Crystal  Space group  Case  Method  Remark  Result  measured
CaCuZn  Imma  -  PBEsol  without LO-TO splitting  highest optical phonon frequency at Γ 215 1/cm  -
Be5STe4  R3m  -  r2SCAN  -  E_form -0.55 eV atom⁻¹  -
HfZrAl  P63/mmc  -  PET-OMat-S (machine-learned potential)  -  bulk modulus K 100 GPa  -
LaMnSi2  Cmcm  -  HSE12s  -  magnetization M 1.03 μB/atom  net moment 0.45 μB/atom (extrapolated to infinite field, at 4.2 K, by magnetic measurements, on a polycrystal)
Bi3PS2  Immm  -  LDA  -  mean density of states in a window of roughly ±0.2 eV centred on E_F 0.474 states/eV per atom  -
BeO2 (beryllium peroxide)  Pa-3  -  LDA  doubtful  orientationally averaged effective hole mass (harmonic average) 1.014 mₑ  -
GeC (germanium carbide)  R-3m  -  PBEsol on HSE06 bands + spin-orbit coupling  -  μ_e,ab (300 K) 424.5 cm²/Vs; μ_n (300 K, normal to strain plane) 424.5 cm²/Vs  -
MnPtNi2  C2/m  -  AM05  -  mean density of states in a window of roughly ±0.4 eV centred on E_F 1.131 states/eV per atom; degree of spin polarisation around E_F 12.01 %; maximum site-projected spin moment 3.340 Bohr magnetons  -
Al3BN2P2  P-4m2  ε_biax = +0.8% in the (001) plane  HISS  without LO-TO splitting  highest optical phonon frequency at Γ 766 1/cm  -
AgLa2Y  P4/mmm  -  HSE06  -  c33 51.60 GPa; c44 24.47 GPa; Poisson's ratio (Voigt–Reuss–Hill average) 0.316; longitudinal sound velocity v_l (polycrystalline) 2.935 km s⁻¹; S-wave velocity of the polycrystalline material 1.522 km s⁻¹; θ_D from elastic constants 160.2 K  -
Na2CuAg3Cl6  C2  ε_biax = -3.6% in the (100) plane  r2SCAN  doubtful: the cell's symmetry or starting geometry may have kept it from a lower structure  avg. in-plane stress (+ = tension) -0.523 GPa  -
Tl2PtBr4Cl2  I4/mmm  -  PBEsol  -  average electron effective mass 0.44 mₑ  -
TiAu2Cu  P4/mmm  -  r2SCAN+SOC  -  magnetization M 0.20 μB/atom  -
CdZn4S4Se  Imm2  -  PBEsol  without LO-TO splitting  highest optical phonon frequency at Γ 321 1/cm  -
D022 VPd3  I4/mmm  -  HSE06  -  computed VBM–CBM gap 0.00 eV  -
Sr2EuCaMg2  I4/mmm  -  r2SCAN  not the ground state; without LO-TO splitting  highest optical phonon frequency at Γ 173 1/cm  -